DFT results

r²SCAN, harmonic run on CsTl3F4 [P63mc] finished: r2SCAN-calculated lowest optical vibrational frequency at Γ (minus sign for imaginary modes) = 10 cm^-1, highest Γ-point phonon frequency without LO-TO splitting (r2SCAN) = 287 cm^-1, softest cell-doubling zone-boundary phonon in r2SCAN (imaginary frequencies given as negative) = 1 cm^-1, maximum phonon wavenumber at the r2SCAN level = 334 cm^-1
r²SCAN, harmonic run on MgPd [P4/mmm] finished: r2SCAN-calculated lowest optical vibrational frequency at Γ (minus sign for imaginary modes) = 235 cm^-1, highest Γ-point phonon frequency without LO-TO splitting (r2SCAN) = 252 cm^-1, softest cell-doubling zone-boundary phonon in r2SCAN (imaginary frequencies given as negative) = 65 cm^-1, largest imaginary phonon frequency (r2SCAN, given as negative, 0 if none) = 0 cm^-1, maximum phonon wavenumber at the r2SCAN level = 333 cm^-1, r²SCAN mean phonon frequency = 183 cm^-1
r²SCAN+rVV10, harmonic run on Na4(O2)(OH)2 [Cmce] finished: r2SCAN-calculated lowest optical vibrational frequency at Γ (minus sign for imaginary modes) = 67 cm^-1, highest Γ-point phonon frequency without LO-TO splitting (r2SCAN) = 3729 cm^-1, softest cell-doubling zone-boundary phonon in r2SCAN (imaginary frequencies given as negative) = 38 cm^-1, largest imaginary phonon frequency (r2SCAN, given as negative, 0 if none) = 0 cm^-1, maximum phonon wavenumber at the r2SCAN level = 3729 cm^-1, r²SCAN mean phonon frequency = 534 cm^-1
harmonic phonons (r²SCAN+rVV10, with PBEsol+U's Born charges) run on TlCoMn3O8 [R-3m] finished: r2SCAN-calculated lowest optical vibrational frequency at Γ (minus sign for imaginary modes) = 29 cm^-1, highest Γ-point phonon frequency without LO-TO splitting (r2SCAN) = 632 cm^-1, softest cell-doubling zone-boundary phonon in r2SCAN (imaginary frequencies given as negative) = 20 cm^-1, largest imaginary phonon frequency (r2SCAN, given as negative, 0 if none) = 0 cm^-1, maximum phonon wavenumber at the r2SCAN level = 671 cm^-1, r²SCAN mean phonon frequency = 408 cm^-1
r²SCAN+rVV10, harmonic run on La4O4Se3 [P-1] finished: r2SCAN-calculated lowest optical vibrational frequency at Γ (minus sign for imaginary modes) = -57 cm^-1, highest Γ-point phonon frequency without LO-TO splitting (r2SCAN) = 510 cm^-1, softest cell-doubling zone-boundary phonon in r2SCAN (imaginary frequencies given as negative) = -71 cm^-1, largest imaginary phonon frequency (r2SCAN, given as negative, 0 if none) = -71 cm^-1, maximum phonon wavenumber at the r2SCAN level = 519 cm^-1
r²SCAN+D4, harmonic run on 2H-molybdenum(IV) telluride finished: r2SCAN-calculated lowest optical vibrational frequency at Γ (minus sign for imaginary modes) = -12 cm^-1, highest Γ-point phonon frequency without LO-TO splitting (r2SCAN) = 293 cm^-1, softest cell-doubling zone-boundary phonon in r2SCAN (imaginary frequencies given as negative) = -9 cm^-1, largest imaginary phonon frequency (r2SCAN, given as negative, 0 if none) = -12 cm^-1, maximum phonon wavenumber at the r2SCAN level = 293 cm^-1; vs lab value: highest zone-centre phonon 290 cm⁻¹ (micro-Raman)
r²SCAN, harmonic run on RbTaB2O6 [Pmn21] finished: r2SCAN-calculated lowest optical vibrational frequency at Γ (minus sign for imaginary modes) = -10 cm^-1, highest Γ-point phonon frequency without LO-TO splitting (r2SCAN) = 1529 cm^-1, softest cell-doubling zone-boundary phonon in r2SCAN (imaginary frequencies given as negative) = -41 cm^-1, largest imaginary phonon frequency (r2SCAN, given as negative, 0 if none) = -41 cm^-1, maximum phonon wavenumber at the r2SCAN level = 1539 cm^-1
r²SCAN, harmonic run on Lu2NbO5(OH) [P-1] finished: r2SCAN-calculated lowest optical vibrational frequency at Γ (minus sign for imaginary modes) = -121 cm^-1, highest Γ-point phonon frequency without LO-TO splitting (r2SCAN) = 3809 cm^-1, softest cell-doubling zone-boundary phonon in r2SCAN (imaginary frequencies given as negative) = -121 cm^-1, largest imaginary phonon frequency (r2SCAN, given as negative, 0 if none) = -121 cm^-1, maximum phonon wavenumber at the r2SCAN level = 3813 cm^-1
r²SCAN, harmonic run on lithium borocarbide (LiBC) [P63/mmc] finished: r2SCAN-calculated lowest optical vibrational frequency at Γ (minus sign for imaginary modes) = 178 cm^-1, highest Γ-point phonon frequency without LO-TO splitting (r2SCAN) = 1183 cm^-1, softest cell-doubling zone-boundary phonon in r2SCAN (imaginary frequencies given as negative) = 116 cm^-1, largest imaginary phonon frequency (r2SCAN, given as negative, 0 if none) = 0 cm^-1, maximum phonon wavenumber at the r2SCAN level = 1277 cm^-1, r²SCAN mean phonon frequency = 637 cm^-1; vs lab value: highest zone-centre phonon 1167 cm⁻¹ (hexagonal, alternating B-C layers, single crystal, polarized Raman backscattering)
r²SCAN+D4, harmonic run on AsTeS [Pba2] finished: r2SCAN-calculated lowest optical vibrational frequency at Γ (minus sign for imaginary modes) = -11 cm^-1, highest Γ-point phonon frequency without LO-TO splitting (r2SCAN) = 370 cm^-1, softest cell-doubling zone-boundary phonon in r2SCAN (imaginary frequencies given as negative) = -7 cm^-1, largest imaginary phonon frequency (r2SCAN, given as negative, 0 if none) = -11 cm^-1, maximum phonon wavenumber at the r2SCAN level = 377 cm^-1
r²SCAN, harmonic run on Ba2Mg(BO3)2 [R-3m] finished: r2SCAN-calculated lowest optical vibrational frequency at Γ (minus sign for imaginary modes) = 62 cm^-1, highest Γ-point phonon frequency without LO-TO splitting (r2SCAN) = 1228 cm^-1, softest cell-doubling zone-boundary phonon in r2SCAN (imaginary frequencies given as negative) = 47 cm^-1, largest imaginary phonon frequency (r2SCAN, given as negative, 0 if none) = 0 cm^-1, maximum phonon wavenumber at the r2SCAN level = 1330 cm^-1, r²SCAN mean phonon frequency = 458 cm^-1
r²SCAN, harmonic run on Y2Ni2Sn [P4/mbm] finished: r2SCAN-calculated lowest optical vibrational frequency at Γ (minus sign for imaginary modes) = 71 cm^-1, highest Γ-point phonon frequency without LO-TO splitting (r2SCAN) = 196 cm^-1, softest cell-doubling zone-boundary phonon in r2SCAN (imaginary frequencies given as negative) = 51 cm^-1, largest imaginary phonon frequency (r2SCAN, given as negative, 0 if none) = 0 cm^-1, maximum phonon wavenumber at the r2SCAN level = 196 cm^-1, r²SCAN mean phonon frequency = 124 cm^-1